First-principles data

| Crystal | Symmetry | System | Theory | Result | measured |
|---|---|---|---|---|---|
| ScZn₂Al₃ | P6/mmm | - | PET-OMat-S (machine-learned potential) | minimum optical phonon frequency ω_min at the Γ point (imaginary modes negative) 31.89 cm-1 | - |
| CsSnH2Br | Cm | - | DFT-LDA | minimum optical phonon frequency ω_min at the Γ point (imaginary modes negative) 48.15 cm-1 | - |
| LaZnPO | R-3m | -4.5% uniaxial strain along [11-20] | DFT (PBEsol) | minimum optical phonon frequency ω_min at the Γ point (imaginary modes negative) 70.70 cm-1 | - |
| TaRhCu₄ | F-43m | - | DFT (PBEsol) | minimum optical phonon frequency ω_min at the Γ point (imaginary modes negative) 98.74 cm-1; e-ph coupling constant 0.139; mean free path le of conduction electrons at 300 K 14.99 nm | - |
| Ti₂NiAl₃ | P3m1 | - | r2SCAN meta-GGA | minimum optical phonon frequency ω_min at the Γ point (imaginary modes negative) 61.57 cm-1 | - |
| In6As5N | P31m | - | DFT (PBEsol) | minimum optical phonon frequency ω_min at the Γ point (imaginary modes negative) 41.84 cm-1 | - |
| hafnium monosulfide | I4₁md | same cell size and shape as TiS | CHGNet 0.3.0 (machine-learned potential) | minimum optical phonon frequency ω_min at the Γ point (imaginary modes negative) 118.5 cm-1 | - |
| SnSi₂O₆ | Ima2 | - | DFT (PBEsol) | minimum optical phonon frequency ω_min at the Γ point (imaginary modes negative) -60.26 cm-1 | - |
| Sc₄Zn₃Mg | R-3m | - | DFT (PBEsol) | minimum optical phonon frequency ω_min at the Γ point (imaginary modes negative) 85.26 cm-1; basal-plane resistivity due to electron-phonon scattering at 300 K 41.82 μΩ cm; c-axis electron-phonon resistivity at 300 K 39.77 μΩ cm; e-ph coupling constant 0.281; mean free path le of conduction electrons at 300 K 3.975 nm | - |
| YPd2Al | P63/mmc | at 9 GPa | DFT (PBEsol) | minimum optical phonon frequency ω_min at the Γ point (imaginary modes negative) 84.65 cm-1 | - |
| Sn2CSi | P-6m2 | - | r2SCAN meta-GGA | minimum optical phonon frequency ω_min at the Γ point (imaginary modes negative) 45.84 cm-1 | - |
| phi-AgIn₂ | - | under biaxial strain of -1.5% in the (110) plane | HSE06 hybrid DFT | minimum optical phonon frequency ω_min at the Γ point (imaginary modes negative) 50.95 cm-1 | - |
| ZnCd₃SSe₂Te | Cm | uniaxial ε_[010] = +3%, ε⊥ = 0 | DFT (PBEsol) | minimum optical phonon frequency ω_min at the Γ point (imaginary modes negative) 34.02 cm-1 | - |
| iron monoaluminide | Imma | under biaxial strain of +3% in the (001) plane, other dimensions fixed | PET-OMat-S (machine-learned potential) | minimum optical phonon frequency ω_min at the Γ point (imaginary modes negative) 143.0 cm-1 | - |
| Li₂AuI | Fm-3m | - | DFT (PBEsol) | minimum optical phonon frequency ω_min at the Γ point (imaginary modes negative) 46.51 cm-1 | - |
| MgZnSSe | R3m | under biaxial strain of +1.5% in the (10-10) plane | DFT (PBEsol) | minimum optical phonon frequency ω_min at the Γ point (imaginary modes negative) 38.29 cm-1; average ε∞ 5.585; zero-frequency electronic refractive index (directional average) 2.363 | - |
| lead tetrachloride | C2/c | 4.5 GPa | MACE-MPA-0+D3(BJ) (machine-learned potential) | minimum optical phonon frequency ω_min at the Γ point (imaginary modes negative) 46.74 cm-1 | - |
| Cd5ZnSSe5 | R3 | -0.5% biaxial strain in the (0001) plane | HSE06 hybrid DFT | minimum optical phonon frequency ω_min at the Γ point (imaginary modes negative) 39.33 cm-1 | - |
| Zr₄TiZn | P4/mmm | - | DFT (PBEsol) | minimum optical phonon frequency ω_min at the Γ point (imaginary modes negative) 60.50 cm-1; basal-plane resistivity due to electron-phonon scattering at 300 K 62.38 μΩ cm; c-axis electron-phonon resistivity at 300 K 130.6 μΩ cm; e-ph coupling constant 0.935; mean free path le of conduction electrons at 300 K 1.743 nm | - |
| bismuth arsenate | I4₁/a | - | r2SCAN+D3(BJ)-ATM | minimum optical phonon frequency ω_min at the Γ point (imaginary modes negative) 79.58 cm-1; average ε∞ 4.965; zero-frequency electronic refractive index (directional average) 2.228; birefringence (ne − no) -0.035 | refractive index 2.2 (tetrarooseveltite, scheelite type, at 589 nm, mean index) |
| Ba₂NiLi | R3m | - | vdW-DF-C09 | minimum optical phonon frequency ω_min at the Γ point (imaginary modes negative) 42.91 cm-1 | - |
| chalcopyrite CuBS₂ | - | under biaxial strain of +2.25% in the (100) plane | r2SCAN meta-GGA | minimum optical phonon frequency ω_min at the Γ point (imaginary modes negative) 101.0 cm-1; average ε∞ 7.795; zero-frequency electronic refractive index (directional average) 2.792 | - |
| magnesium silicon arsenide | Pna2₁ | - | DFT (PBEsol) | minimum optical phonon frequency ω_min at the Γ point (imaginary modes negative) 56.16 cm-1; average ε∞ 10.14; zero-frequency electronic refractive index (directional average) 3.184 | - |
| MgMoO4 | P21/c | - | DFT (PBEsol) | minimum optical phonon frequency ω_min at the Γ point (imaginary modes negative) 14.30 cm-1; average ε∞ 2.055; zero-frequency electronic refractive index (directional average) 1.434 | MgMoO4 (C2/m): refractive index 1.83 (powder, at 589 nm, middle principal value, grain immersion in white light) |
| InAlAsP | P222₁ | - | r2SCAN meta-GGA | minimum optical phonon frequency ω_min at the Γ point (imaginary modes negative) 63.16 cm-1 | - |
| NbRuRhGa | F-43m | - | HSE06 hybrid DFT | minimum optical phonon frequency ω_min at the Γ point (imaginary modes negative) 123.9 cm-1 | - |
| Ge3Si2C | P3m1 | -1% biaxial strain in the (10-10) plane | GFN1-xTB (tight binding) | minimum optical phonon frequency ω_min at the Γ point (imaginary modes negative) 54.73 cm-1 | - |
| InGaAl₂Sb₃As | Cm | - | BEEF-vdW | minimum optical phonon frequency ω_min at the Γ point (imaginary modes negative) 56.67 cm-1 | - |
| magnesium metasilicate | R32 | - | DFT (PBEsol) | minimum optical phonon frequency ω_min at the Γ point (imaginary modes negative) 217.3 cm-1; average ε∞ 3.307; lattice thermal conductivity (κxx + κyy + κzz)/3 at 300 K 16.65 W m⁻¹ K⁻¹; κL (⊥ c, 300 K) 14.90 W m⁻¹ K⁻¹; κL along the c axis at 300 K 20.15 W m⁻¹ K⁻¹; mean phonon thermal conductivity κph at 300 K, excluding phonon-isotope scattering 16.84 W m⁻¹ K⁻¹ | MgSiO3 (Pbca): electronic permittivity 2.76 (along a, 60 K, polarised infrared reflectance); MgSiO3 (enstatite, Pbca): thermal conductivity 4.34 W/(m K) (293 K), thermal conductivity 4.5 W/(m K) (298 K, average of literature measurements, mostly 20-35 C) |
| Li₃BiSe₃S | Cm | - | PET-MAD-S 1.6 (machine-learned potential) | minimum optical phonon frequency ω_min at the Γ point (imaginary modes negative) 55.61 cm-1 | - |
| Mo₃Cu | P2/m | same cell size and shape as Mo₃Ag | DFT (PBEsol) | minimum optical phonon frequency ω_min at the Γ point (imaginary modes negative) 65.06 cm-1 | - |
| Mg₄GeS₅ | I4 | - | DFT (PBEsol) | minimum optical phonon frequency ω_min at the Γ point (imaginary modes negative) 70.48 cm-1; average ε∞ 9.049; zero-frequency electronic refractive index (directional average) 3.008 | - |